Simulation summary

MgRuH8 (I-4)
functional: r2SCAN+rVV10
ρ_calc: 2.79 g/cm3
energy relative to competing phases: 125 meV/atom
cohesive energy of the solid: 2.78 eV/atom

RbTl4Cl5 (P2_1, monoclinic)
functional: r2SCAN meta-GGA
enthalpy of formation: -1.35 eV/atom

V5C3H2 (C2/m, monoclinic)
functional: r2SCAN meta-GGA
enthalpy of formation: -0.53 eV/atom

Cs3CoCl5 (I4/mcm, tetragonal)
functional: DFT (PBE)
atomic volume: 36.4 Å³ per atom
experimental value: volume 33.17 Å³/atom (10 K, diffraction)

Ca2Ni (R-3m, rhombohedral)
functional: DFT (PBE)
ρ_calc: 2.57 g/cm3
cohesive energy of the solid: 2.84 eV/atom
electronic density of states at the Fermi level N(E_F): 0.38 per eV per atom

Pb2HgF6 (I4/mmm)
functional: r2SCAN+rVV10
magnetic moment per atom: 0.00 μB/atom

Ba4CdS5 (R-3m)
functional: r2SCAN+rVV10
atomic volume: 29.6 Å³ per atom

BaIn (Cmcm, orthorhombic)
functional: r2SCAN meta-GGA
magnetic moment per atom: 0.00 μB/atom

Na3VO4 (Pmn2_1, orthorhombic), gap: G0W0
functional: the Bethe-Salpeter equation (on r2SCAN's bands)
BSE binding energy of the lowest singlet exciton: 3.403 eV
energy separation from S_1 to the first bright excitonic state: 360 meV
total oscillator strength per unit volume of the lowest-energy bright exciton: 0.23 per nm³
lowest bright exciton oscillator strength for optimally polarised light: 0.7 per nm³
ΔE_ST: 340.5 meV

Pt2PI (P-4m2, tetragonal)
functional: rev-vdW-DF2
atomic volume: 22.5 Å³ per atom

Zr2TiSi6 (Cmcm, orthorhombic)
functional: r2SCAN meta-GGA
atomic volume: 15.9 Å³ per atom

ScHfB4 (P6/mmm)
functional: r2SCAN meta-GGA
magnetic moment per atom: 0.00 μB/atom

Na2GeVO5 (P4/nmm, tetragonal)
functional: r2SCAN+U
current spin polarization along the optimal direction: 0.0 %
maximum altermagnetic spin splitting: 0.00 eV
avg. altermagnetic splitting ΔE_avg: 0.000 eV

LaFeO3 (R-3c)
functional: DFT (PBEsol)
enthalpy of formation: -2.47 eV/atom
experimental value: LaFeO3 (Pnma): formation enthalpy -1374 kJ/mol, or -2.848 eV/atom (298 K)

CaVF5 (C2/c, monoclinic)
functional: r2SCAN+U
maximum altermagnetic spin splitting: 0.02 eV
avg. altermagnetic splitting ΔE_avg: 0.005 eV
energy gain of the most stable altermagnetic configuration over the lowest non-altermagnetic one: 0.0 meV per magnetic atom

BiMg4AlTe4 (R3m, rhombohedral)
functional: r2SCAN meta-GGA
ρ_calc: 4.18 g/cm3
energy relative to competing phases: 21 meV/atom
cohesive energy of the solid: 3.01 eV/atom

UCu2As2 (P-3m1, trigonal)
functional: r2SCAN meta-GGA
ρ_calc: 9.11 g/cm3
electronic density of states at the Fermi level N(E_F): 0.38 per eV per atom

CaFeO3 (P21/c)
functional: PBE0
theoretical smallest valence-to-conduction band separation at the same k-point: 2.29 eV
ρ_calc: 4.52 g/cm3

RaNiO3 (P6_3/mmc, hexagonal)
functional: r2SCAN meta-GGA
ρ_calc: 7.90 g/cm3
cohesive energy of the solid: 4.83 eV/atom

Cs4MnS4 (P2/m, monoclinic)
functional: r2SCAN meta-GGA
theoretical smallest valence-to-conduction band separation at the same k-point: 1.69 eV

Sm2Ni2Zn (Immm, orthorhombic)
functional: DFT (PBE)
elastic shear modulus: 27.4 GPa
elastic modulus: 74 GPa

HfMnSi (P-62m, hexagonal), double counting: fixed, kelvin: 600
functional: PBEsol+DMFT at 600 K with a fixed double counting
magnetic-ion share of the DMFT DOS at the gap edge where that share is smaller (0 if gapless or if a wide band sets the gap): 0.0 %

KMnO2 (I-42d)
functional: r2SCAN+rVV10
site magnetic moment (max.): 2.94 μ_B
μ_0M_s: 0.00 T
magnetic energy difference ΔE = E_other − E_FM (lowest-energy other order): -95 meV per magnetic atom

LuBiTa2O8 (C2, monoclinic)
functional: r2SCAN meta-GGA
enthalpy of formation: -2.94 eV/atom

Cs2LiAcBr6 (Fm-3m)
functional: r2SCAN+rVV10
ρ_calc: 4.45 g/cm3
energy relative to competing phases: 45 meV/atom
cohesive energy of the solid: 3.70 eV/atom

VWB (Cmcm, orthorhombic)
functional: DFT (PBE)
magnetic moment per atom: 0.00 μB/atom

Be6B2O9 (P2_1, monoclinic)
functional: r2SCAN meta-GGA
enthalpy of formation: -2.82 eV/atom

SrFeO4 (I41/a), bands: r2scan
functional: constrained RPA (on r2SCAN's bands without spin)
constrained-RPA on-site interaction U for the frontier d manifold: 3.2 eV
intra-atomic exchange parameter J_cRPA for the frontier d states: 0.29 eV
U/W (cRPA, frontier d bands): 4.14
interionic electron-transfer cost normalised to the hopping-induced spread of the orbitals: 4.95

ZrTa4C5 (R-3m, rhombohedral)
functional: DFT (PBE)
magnetic moment per atom: 0.00 μB/atom

Eu2AlF7 (P-1, triclinic)
functional: DFT (PBE)
ρ_calc: 5.21 g/cm3
energy relative to competing phases: 36 meV/atom
cohesive energy of the solid: 5.18 eV/atom

NiBe3Al2 (Cmcm, orthorhombic)
functional: DFT (PBEsol)
enthalpy of formation: -0.28 eV/atom

Li2AgF4 (C2/c, monoclinic)
functional: r2SCAN meta-GGA
enthalpy of formation: -2.35 eV/atom